Calculated properties

Task: estimate the DFT-PBE result for Sr2ZrTiO6 (Pmm2) (remark: doubtful: it includes the strain energy of another functional's geometry).
Answer: formation energy per atom -3.17 eV atom⁻¹

Q: What does DFT (r2SCAN) give for Ta2WN3 (R32)?
A: The formation energy per atom is -0.95 eV atom⁻¹.

Q: What does PET-MAD-S 1.6 (machine-learned potential) give for B1 lead monoselenide (-2% biaxial strain parallel to (001))?
A: The V/N is 28.6 Å^3/atom.
As measured, unstrained PbSe (Fm-3m) has a volume of 28.45 Å³/atom (120 K, diffraction).

Task: estimate the MACE-MPA-0+D3(BJ) (machine-learned potential) result for ZrGeSi2O8 (C2, no. 5) (remark: without LO-TO splitting).
Answer: highest optical phonon frequency at Γ 998 cm⁻¹

Task: estimate the DFT-PBEsol result for Ge4SnC3 (P3m1, no. 156).
Answer: average DOS within approximately ±0.2 eV of the Fermi level 0.224 states/eV per atom

Q: What does DFT (r2SCAN) give for CaPd2As2 (I4/mmm, no. 139)?
A: The formation energy per atom is -0.81 eV atom⁻¹.

Task: estimate the MACE-MPA-0 (machine-learned potential) result for Mo2Cr2CN3 (P-6m2) (P-6m2 order with 20% unlike pairs).
Answer: formation energy per atom -0.33 eV atom⁻¹

Task: estimate the hybrid DFT (HSE06) result for Hg4SSe3 (P3m1) (-2.4% biaxial strain in the (0001) plane).
Answer: calculated VBM–CBM gap 0.00 eV

Q: What does DFT-PBEsol give for GaScO3 (R3m, no. 160) (remark: doubtful: the cell is unstable against strain in DFT)?
A: The elastic constant C11 is 247.0 GPa, the elastic constant C12 is 243.1 GPa, the elastic constant C13 is 73.28 GPa, the elastic constant C33 is 278.8 GPa and the elastic constant C44 is 54.10 GPa.

Task: estimate the DFT-PBE result for Li2AgSn (F-43m, no. 216) (remark: doubtful: it includes the strain energy of another functional's geometry).
Answer: formation energy per atom -0.36 eV atom⁻¹

Q: What does PET-OMat-S (machine-learned potential) give for Sr2MoCrO6 (P4/mmm, no. 123) (+1% biaxial strain parallel to (001)) (remark: not the ground state)?
A: The strain-induced change in total energy is 2.310 meV atom⁻¹ and the mean in-plane stress (negative in compression) is 2.879 GPa.

Q: What does PBE+rVV10L give for CdHgBe2S4 (P3m1, no. 156) (+0.75% [0001] uniaxial strain)?
A: The V/N is 19.8 Å^3/atom.

Q: What does PET-OMat-S (machine-learned potential) give for ScBi2FeO6 (R3) (+2.25% biaxial strain in the (0001) plane) (remark: not the ground state; without LO-TO splitting)?
A: The highest optical phonon frequency at Γ is 604 cm⁻¹.

Task: estimate the DFT-PBEsol result for NbRu2Al (Fm-3m, no. 225).
Answer: lattice parameter a 6.123 Å, mass per unit volume 9.320 g cm⁻³, average nearest-neighbour interatomic distance 2.651 Å, min. Ru–1NN distance 2.651 Å and first-shell Ru bond distance (max.) 2.651 Å
In experiments on NbRu2Al (Fm-3m), a = 6.15 Å (295 K, powder X-ray diffraction).

Q: What does DFT (r2SCAN) give for a sheet of W2SSe3 (-0.8% uniaxial strain in its plane, at right angles to a shortest lattice vector)?
A: The calculated smallest valence-to-conduction band gap at the same k-point is 1.736 eV.

Task: estimate the DFT (LDA) result for Sn2GeSi (R3m, no. 160) (+2.4% biaxial strain parallel to (0001)).
Answer: V/N 27.9 Å^3/atom

Q: What does r2SCAN+rVV10 give for ZrSn3Te8 (P-3m1, no. 164)?
A: The calculated VBM–CBM gap is 0.00 eV.

Q: What does DFT (LDA) give for RuPt2NiSi2 (R-3m, no. 166)?
A: The formation energy per atom is -0.09 eV atom⁻¹.

Task: estimate the PW91 result for HfRuMoN3 (I4mm, no. 107).
Answer: average DOS within approximately ±0.2 eV of the Fermi level 0.765 states/eV per atom

Q: What does DFT (r2SCAN) give for AgCuIn (I4mm, no. 107)?
A: The formation energy per atom is 0.03 eV atom⁻¹.

Task: estimate the DFT (r2SCAN) result for Cd3Be3S5Se (P3m1) (remark: doubtful: it includes the strain energy of another functional's geometry).
Answer: formation energy per atom -0.84 eV atom⁻¹

Task: estimate the PET-OMat-S (machine-learned potential) result for Na2LiNi3O6 (P-1, no. 2) (ε_biax = -4.5% in the (010) plane, all other strains zero).
Answer: strain-induced change in total energy 35.15 meV atom⁻¹ and mean in-plane stress (negative in compression) -14.42 GPa

Task: estimate the DFT (LDA) result for HfSSe (P3m1, no. 156) (remark: doubtful: it includes the strain energy of another functional's geometry).
Answer: formation energy per atom -1.59 eV atom⁻¹

Task: estimate the r2SCAN+SOC result for NbRe3S4Te4 (R3m, no. 160) (remark: doubtful: it includes the strain energy of another functional's geometry).
Answer: formation energy per atom -0.55 eV atom⁻¹